First-principles data

Formula & Symmetry & Functional & Computed minimum direct energy gap [eV] & lab value \\
\hline
Sn3SSe5 & P3m1, no. 156 & DFT (r2SCAN) & 1.081 & Sn3SSe5 (alloy, P-3m1): optical gap 1.41 eV (300 K, piezoreflectance) \\